DFT results

| crystal | system | functional | average volume per atom [Å³ per atom] | expt. |
|---|---|---|---|---|
| ε-TiH$_{2}$ | (001) biaxial strain, ε = +0.8% | PET-OMAD-S (machine-learned potential) | 7.0 | unstrained TiH2 (I4/mmm): volume = 7.25 Å³/atom (diffraction) |